When the cesium rubidium potassium chloride CsRbK4Cl6 in C2/m, no. 12 is calculated with r2SCAN meta-GGA, the volume is 33.7 Å³/atom. When the zirconium tantalum germanide Zr3TaGe2 in P-3m1, no. 164 is calculated with HSE06 hybrid DFT (remark: doubtful: it includes the strain energy of another functional's geometry), the energy of formation is -0.54 eV/atom. When Mg3STe2 in P3m1, no. 156 is calculated with DFT (PBEsol), the elastic Debye temperature is 206.8 K. When the copper niobium selenide CuNbSe3 in R-3, no. 148 is calculated with MACE-MPA-0 (machine-learned potential), the energy of formation is -0.46 eV/atom. When the cadmium ruthenium nickel carbide CdRuNi2C in P4/mmm, no. 123 is calculated with DFT (PBEsol), the volume is 11.8 Å³/atom. When the lanthanum niobium oxide La5Nb2O12 in C2/m, no. 12 is calculated with MACE-MPA-0 (machine-learned potential), the lowest optical phonon at the zone centre (negative if imaginary) is 60.64 cm⁻¹. When LaAuO2 in Pnnm is calculated with r2SCAN meta-GGA, the energy of formation is -2.30 eV/atom. When GaSbAl4N2P4 in Cm, no. 8 is calculated with PET-OMAD-S (machine-learned potential), the bulk modulus is 91 GPa. We ran DFT (PBEsol) on ordered Ga0.625Al0.375As in Amm2, no. 38 and found that its energy of formation is -0.36 eV/atom. We ran r2SCAN meta-GGA on Cu5Ni in P4/mmm and found that its density of states within about 0.2 eV of the Fermi level is 0.429 states/eV per atom. We ran MN12-SX on C40H24S2 in P-1, no. 2 (under an applied pressure of 2 GPa) and found that its calculated band gap is 1.03 eV. Measurements on C40H24S2 (P-1) find an optical gap of 1.81 eV (film, UV-vis absorption onset). When HfVSi4C6 in Cm, no. 8 is calculated with DFT (PBEsol), the reflectance at 589 nm is 35.88 %, the refractive index at 589 nm is 3.863, the extinction coefficient at 589 nm is 0.672, the refractive index at 193 nm is 2.025 and the extinction coefficient at 193 nm is 1.787. We ran r²SCAN+D3(BJ) on C8H6Br4 in P-1, no. 2 (under an applied pressure of 6 GPa) and found that its calculated smallest direct gap is 3.065 eV. When the manganese nitride Mn3N2 in I4/mmm, no. 139 ((001) in-plane biaxial strain of +2%) is calculated with r2SCAN meta-GGA (remark: not the ground state), the net moment is 1.80 μB/atom. We ran r2SCAN meta-GGA on Ba3Be3As2PH3 in R3, no. 146 ((10-10) in-plane biaxial strain of +0.8%) (remark: doubtful: two programs disagree under PBEsol) and found that its hole mass (harmonic mean over directions) is 0.968 m_e. When Sc3Cu4 in I4/mmm (+1.6% biaxial strain in the (001) plane) is calculated with SevenNet-0 (machine-learned potential), the energy relative to the unstrained cell is 1.722 meV/atom and the mean in-plane stress, positive in tension is 1.116 GPa.